First-principles data

DFT (r2SCAN) predicts that monoclinic ordered Cd0.5Hg0.5Se (No. 8) has a shear modulus (VRH average) of 14.14 GPa, a polycrystalline Young's modulus (Hill) of 38.80 GPa, a Poisson's ratio (Hill) of 0.373, a speed of sound (longitudinal, polycrystalline) of 3.224 km s⁻¹, a S-wave velocity of the polycrystalline material of 1.453 km s⁻¹ and a Debye temperature from elastic constants of 158.4 K.
r2SCAN+D3(BJ) predicts that rhombohedral ordered ScCl1.5Br1.5 (No. 146) (remark: doubtful: it includes the strain energy of another functional's geometry) has an E_f of -2.34 eV atom⁻¹.
DFT (PBE) gives tetragonal PdFeZn2 (No. 123) a total magnetic moment per atom of 0.56 μB per atom.
GFN1-xTB (tight binding) gives trigonal InGa2N3 (No. 156) (+4.5% shear strain between [11-20] and [0001]) an energy difference ΔE with respect to the unstrained lattice of 2.972 meV atom⁻¹ and a shear stress τ of 1.487 GPa.
DFT (PBE) gives hexagonal ordered CoNiSi0.5Ge0.5 (No. 187) (at 4 GPa) a volume of 11.1 Å³/atom.
SevenNet-0 (machine-learned potential) predicts that monoclinic Li4YTaO6 (No. 5) (+2.4% uniaxial strain along [100], other dimensions held) has an energy difference ΔE with respect to the unstrained lattice of 2.232 meV atom⁻¹ and an axial stress under uniaxial loading (tensile positive) of 2.783 GPa.
PBEsol+SOC gives a sheet of GeSe (+3% biaxial strain in its plane) an E_vac − E_VBM of 4.77 eV.
PET-OMAD-S (machine-learned potential) predicts that MgCd3S2Se2 (P3m1) (remark: without LO-TO splitting) has a highest optical phonon frequency at Γ of 346 cm^-1.
PBE+D3(BJ) predicts that an ultrathin sheet of indium(II) sulfide (on the lattice of InSe) has a calculated min. direct gap of 1.244 eV.
DFT (PBEsol) predicts that tetragonal ordered Cd0.5Zn0.5Te (No. 115) (-1.2% biaxial strain in the (110) plane) has a volume of 30.6 Å³/atom.
DFT (PBEsol) gives an ultrathin sheet of tungsten(IV) oxide a min. optical phonon freq. at Γ (imag. as negative) of 489.7 cm^-1.
DFT (r2SCAN) predicts that TiYO3 (P3m1) (at 5 GPa) has a density of states N(E) averaged over approximately EF ± 0.2 eV of 0.339 states/eV per atom, a spin polarization near EF of 100 % and a largest single-site spin moment (m_max) of 0.909 Bohr magnetons. When TiYO3 (Pnma) at ambient pressure is measured, the ordered moment is 0.77 μB (powder, for Ti, low temperature, neutron diffraction).
rigid-ion Morse (force field) predicts that Ruddlesden-Popper Sr2SnO4 (I4/mmm) (+2% biaxial strain in the (100) plane) has an energy difference ΔE with respect to the unstrained lattice of 8.389 meV atom⁻¹ and a ⟨σ∥⟩ (tension positive) of 4.288 GPa.
DFT (PBE) gives trigonal C5Si7 (No. 156) a density of states N(E) averaged over approximately EF ± 0.4 eV of 0.178 states/eV per atom.
MACE-MPA-0 (machine-learned potential) gives MnFeNi6 (P4/mmm) (+3.6% uniaxial strain along [001], other dimensions held) an energy difference ΔE with respect to the unstrained lattice of 12.48 meV atom⁻¹ and an axial stress under uniaxial loading (tensile positive) of 9.722 GPa.
PBEsol+D3 gives aluminium nitride (-1.6% uniaxial strain along [0001]) a volume of 10.3 Å³/atom. Experiment gives unstrained AlN (P63mc) a volume of 10.43 Å³/atom (diffraction).
DFT (LDA) gives rhombohedral GaBAsP (No. 160) (+1.5% uniaxial strain along [1-100], other dimensions held) an energy difference ΔE with respect to the unstrained lattice of 2.371 meV atom⁻¹ and an axial stress under uniaxial loading (tensile positive) of 3.039 GPa.
DFT (PBE) gives tetragonal CsLiCuF4 (No. 123) a calculated band gap Eg of 0.00 eV.
hybrid DFT (HSE06) predicts that CuGaAsCl (I212121) (at 8 GPa) has a calculated band gap Eg of 1.50 eV.
PET-OMat-S (machine-learned potential) predicts that B2 TmZn has a volume of 21.8 Å³/atom. In experiments on TmZn (Pm-3m), the volume is 21.70 Å³/atom (diffraction).
rev-vdW-DF2 gives NbHfSTe3 (P3m1) an E_f of -0.77 eV atom⁻¹.
DFT (PBEsol) predicts that orthorhombic CoAl7 (No. 47) (+1.5% biaxial strain in the (001) plane) has a calculated band gap Eg of 0.00 eV.
DFT (PBE) gives tetragonal Ta2CuNiAl8 (No. 123) a density of states N(E) averaged over approximately EF ± 0.4 eV of 0.486 states/eV per atom.
DFT (PBE) gives Y2TaNbO8 (C222) (+1.2% uniaxial strain along [001]) (remark: doubtful) a CBM effective mass of 0.50 mₑ.
vdW-DF-cx predicts that Rb2Ni3S4 (Fmmm) (-2.25% uniaxial strain along [010]) has a volume of 20.9 Å³/atom.
DFT (r2SCAN) gives Ru2Pt (C2/m) (+4.5% shear strain between [001] and [010]) an average nearest-neighbor distance ⟨dNN⟩ of 2.604 Å, a shortest Pt nearest-neighbour distance of 2.663 Å and a maximum first-shell bond length around platinum of 2.865 Å.
PET-MAD-S 1.6+D3(BJ) (machine-learned potential) predicts that monoclinic ordered Zr0.5Ti0.5O2 (No. 7) (+1.5% uniaxial strain along [100], other dimensions held) has an energy difference ΔE with respect to the unstrained lattice of 2.645 meV atom⁻¹ and an axial stress under uniaxial loading (tensile positive) of 5.139 GPa.
PET-OMat-S (machine-learned potential) predicts that hexagonal Ru5Pt (No. 187) (remark: without LO-TO splitting) has a highest optical phonon frequency at Γ of 261 cm^-1.
DFT (PBE) gives trigonal LaLuY2O6 (No. 156) (remark: doubtful) a CBM effective mass of 1.67 mₑ.
DFT (PBEsol) gives trigonal HgBeS2 (No. 156) (remark: without LO-TO splitting) a highest optical phonon frequency at Γ of 582 cm^-1.
Stillinger-Weber (force field) gives monoclinic CdZn5S6 (No. 8) (+1.6% biaxial strain in the (100) plane) a volume of 21.0 Å³/atom.
MACE-MPA-0 (machine-learned potential) gives cubic Fe7Co (No. 229) a volume of 11.8 Å³/atom.